Computed values

WC run on BiInPd in P6₃mc finished: density of electronic states g(E) within roughly 0.2 eV on either side of the Fermi level = 0.509 states/eV per atom
r2SCAN+D3(BJ) run on AlGa₂InP₄ in P4̄m2, biaxially strained by +1% in the (001) plane finished: calculated minimum vertical band gap = 1.708 eV
PBEsol+D3(BJ) run on InNaTe₂ in R3̄m (remark: without LO-TO splitting) finished: highest phonon wavenumber at q = 0 (without LO–TO splitting) = 176 cm^-1
PBEsol run on GaZn₂Cd in P4/mmm finished: mean atomic volume = 17.0 Å³/atom
PBEsol run on Mg₂Ba₂Te₃Se in Pm finished: isotropic aggregate VP = 3.596 km s⁻¹, isotropic aggregate VS = 1.970 km s⁻¹, elastic-constant Debye temperature TD = 207.6 K
PET-MAD-S 1.6 (machine-learned potential) run on LiNaRb₂Br₄ in P4mm finished: highest Γ-point phonon frequency of the simulation cell = 342.9 cm^-1
PET-OMat-S (machine-learned potential) run on RbZnAs in P-6m2 finished: mean atomic volume = 29.6 Å³/atom
HSE06 run on rock-salt NaBr in Fm-3m finished: calculated minimum vertical band gap = 5.341 eV [measured: band gap 7.5 eV (NaCl structure)]
PBEsol+D3(BJ) run on Be2Ge2PAs3 in C2 finished: calculated band gap Eg = 0.50 eV
r2SCAN run on Ni2In-type AlZr₂ finished: formation energy = -0.41 eV/atom
vdW-DF3-opt1 run on dinickel germanide in P6₃/mmc, biaxially strained by +0.5% in the (112̄0) plane finished: calculated band gap Eg = 0.00 eV
r2SCAN run on alpha-AuTi, [110]–[001] shear strain: +3.38% finished: lowest zone-center optical phonon frequency (negative if imaginary) = 98.29 cm^-1
LDA run on Al₂MgSe₄ in I4̄2m finished: isotropic shear modulus μ (Hill approximation) = 19.23 GPa, VRH Young's modulus = 50.10 GPa, second-order elastic constant C11 = 64.41 GPa, second-order elastic constant C12 = 49.87 GPa, second-order elastic constant C13 = 27.90 GPa
HSE06 run on Sc2AlIn in Fm-3m, on the lattice of Sc2ZnIn finished: density of electronic states g(E) within roughly 0.2 eV on either side of the Fermi level = 0.378 states/eV per atom, mean magnitude of the group velocity on the Fermi surface = 4.112 10⁵ m/s
BLYP run on Cd3Au2Zn in P4/mmm (remark: doubtful: it relaxed to a cell whose proportions differ from the given one's by over 8%) finished: calculated band gap Eg = 0.00 eV
PBEsol run on WTi2C2Si in P63/mmc finished: a-axis length = 3.055 Å, c-axis lattice parameter = 17.46 Å, volumetric mass density = 7.804 g/cm3, mean nearest-neighbour distance = 2.195 Å
HSE06 run on HfCaGeO₅ in C2/c, +3% biaxial strain in (001), no Poisson relaxation finished: calculated minimum vertical band gap = 5.378 eV
PET-OMAD-S (machine-learned potential) run on PtPdNbTi₃ in I4/mmm finished: mean atomic volume = 15.7 Å³/atom
HSE06 run on In₂ScS₄Br in C2/m, lattice parameters set to ScBi₂S₄Br values finished: calculated band gap Eg = 1.15 eV
LC-ωPBE run on ZrSi₃C₄ in Amm2 finished: calculated minimum vertical band gap = 7.358 eV
EAM (force field) run on Cu3Au-type Cu₃Pd, 3 GPa finished: mean atomic volume = 12.4 Å³/atom [measured: Cu3Pd (Pm-3m) at ambient pressure: volume 12.56 Å³/atom (diffraction)]
HSE06 run on ScRh2PtB in P4/mmm, on the lattice of ScRh2NiB (remark: without LO-TO splitting) finished: highest phonon wavenumber at q = 0 (without LO–TO splitting) = 895 cm^-1
r2SCAN+D3(BJ) run on Sn₃TiSe₈ in P2/m, +1.2% uniaxial strain parallel to [100] finished: a-axis length = 6.665 Å, unit-cell edge length b = 3.753 Å, c-axis lattice parameter = 12.17 Å, volumetric mass density = 5.649 g/cm3, mean nearest-neighbour distance = 2.655 Å, shortest Se–neighbor distance in the first coordination shell = 2.589 Å
SevenNet-l3i5 (machine-learned potential) run on PdHfMg in P4/nmm finished: lowest zone-center optical phonon frequency (negative if imaginary) = 65.08 cm^-1
PBEsol run on Nb2Pt in I4/mcm, -1.6% biaxial strain in the (001) plane finished: density of electronic states g(E) within roughly 0.2 eV on either side of the Fermi level = 0.972 states/eV per atom, strain energy per atom = 12.71 meV/atom, average in-plane stress (tensile positive) = -7.386 GPa
r2SCAN run on EuGe2-type barium silicide, biaxially strained by +1.5% in the (0001) plane finished: basal-plane resistivity scaling figure of merit (ρ0λ) = 25.05 10⁻¹⁶ Ω m², ρλ product along [001] = 34.68 10⁻¹⁶ Ω m², strain energy per atom = 4.626 meV/atom, average in-plane stress (tensile positive) = 1.880 GPa
HSE06 run on Be₃HgS₃Se in R3m finished: calculated minimum vertical band gap = 2.256 eV
r2SCAN run on Ni₄Co₄RuCu in P2/m finished: formation energy = 0.08 eV/atom
PBEsol run on Cs3LaY2S6 in Cm finished: elastic-constant Debye temperature TD = 245.2 K
HSE06 run on NiHfC in P6̄2m finished: calculated band gap Eg = 0.00 eV
HSE06 run on AlHgSBr in P3m1 finished: calculated band gap Eg = 1.87 eV
r2SCAN run on zinc metal in C2/m finished: bulk resistivity at room temperature = 8.5 micro-ohm cm [measured: Zn (hexagonal, P63/mmc): resistivity 6 μΩ cm (298 K)]